DFT results

Co2Pd3Ni2 (R3m), (11-20) surface, 5.2 Å film by r2SCAN → calculated band gap 0.00 eV
SnBr$_{2}$ (No. 176) by PBEsol → calculated band gap 2.28 eV; vs experimental value: SnBr2 (Pnma): band gap 3.4 eV
TiTe2 (P63mc), sheet, 2 layers by TM → calculated band gap 0.00 eV; vs experimental value: bulk TiTe2 (P-3m1): band gap 0 eV (metallic, no gap)
Mg5Au4Ge (P4/mmm), (110) surface, 9.2 Å film by PBEsol → calculated band gap 0.00 eV
Y2Ge3 (Immm) by PBEsol → calculated band gap 0.00 eV
SrCa$_{2}$Ga$_{2}$ (No. 127), (100) facet, 12.3 Å film by HSE06 → calculated band gap 0.00 eV
Nb$_{2}$WMo$_{6}$ (No. 12), (100) facet, 12.1 Å film by HSE06 → calculated band gap 0.00 eV
LiNaPb2Cl6 (R3) by HSE06 → calculated band gap 4.77 eV
HfV$_{2}$P (No. 63), (100) facet, 5.0 Å film by HSE06 → calculated band gap 0.00 eV
Pt$_{2}$NiZn (No. 139), (100) facet, 3.9 Å film by WC → calculated band gap 0.00 eV
ScHf$_{2}$NiCu$_{2}$Al$_{3}$ (No. 38), (010) facet, 16.7 Å film by HSE06 → calculated band gap 0.00 eV
MgCdZnSe$_{3}$ (No. 156), (11$\bar{2}$0) facet, 8.3 Å film by TASK → calculated band gap 3.35 eV
Nb$_{5}$Mn (No. 123), (101) facet, 9.1 Å film by HISS → calculated band gap 0.00 eV
Pb$_{2}$SeTe (No. 10), (110) facet, 7.7 Å film by HSE06 → calculated band gap 1.32 eV; vs experimental value: bulk PbSe0.5Te0.5 (alloy, Fm-3m): band gap 0.3 eV (300 K, optical gap)
Li2BaSrBi2 (P-3m1), (11-20) surface, 7.4 Å film by HSE12s → calculated band gap 0.86 eV
Sn$_{3}$GeO$_{8}$ (No. 71), (010) facet, 9.9 Å film by HSE06 → calculated band gap 2.01 eV